Simulation summary

HfCu4Zn4 (I4/mmm, no. 139)
functional: r2SCAN
Hf 5d PDOS at EF (states/eV/Hf atom): 0.98
Cu 3d PDOS at EF (states/eV/Cu atom): 0.11
Zn 3d PDOS at EF (states/eV/Zn atom): 0.009

Rb2WS4 (Pnma)
functional: r2SCAN+rVV10
average volume per atom: 30 Å³/atom
expt.: volume = 29.87 Å³/atom (diffraction)

Y2Pt5Cu5 (Pmmm)
functional: r2SCAN
imaginary dielectric function ε2 (interband only) at 0.5 eV: 55
imaginary dielectric function ε2 (interband only) at 0.75 eV: 55
imaginary dielectric function ε2 (interband only) at 1 eV: 40
imaginary dielectric function ε2 (interband only) at 1.25 eV: 33
imaginary dielectric function ε2 (interband only) at 1.5 eV: 28
imaginary dielectric function ε2 (interband only) at 2 eV: 25

columbite-type magnesium metavanadate (Pbcn, no. 60)
functional: r2SCAN shifted to the HSE06 gap
refractive index n along [100] at λ = 589 nm: 2.66
refractive index for 589 nm light polarised parallel to the b-axis: 2.44
refractive index for 589 nm light polarised parallel to the c-axis: 2.61

SrPd4Sn4 (I4/m)
functional: r2SCAN
imaginary dielectric function ε2 (interband only) at 0.5 eV: 20
imaginary dielectric function ε2 (interband only) at 0.75 eV: 15
imaginary dielectric function ε2 (interband only) at 1 eV: 17
imaginary dielectric function ε2 (interband only) at 1.25 eV: 23
imaginary dielectric function ε2 (interband only) at 1.5 eV: 26
imaginary dielectric function ε2 (interband only) at 2 eV: 32

KHgSbS3 (C2/c, no. 15)
functional: r2SCAN+rVV10
avg. Bader vol. (K): 20.6 Å^3
avg. Bader vol. (Hg): 23.5 Å^3
avg. Bader vol. (Sb): 26.3 Å^3
avg. Bader vol. (S): 29.3 Å^3

Sr5YSe6 (C2/m)
functional: r2SCAN+rVV10
C46: 15.3 GPa

C15H14N3O2Pd (P-1)
functional: r2SCAN+rVV10
mh* at 2° from [101]: 4.3 m0
hole effective mass at 31 degrees from the direction perpendicular to the bc plane: 28 m0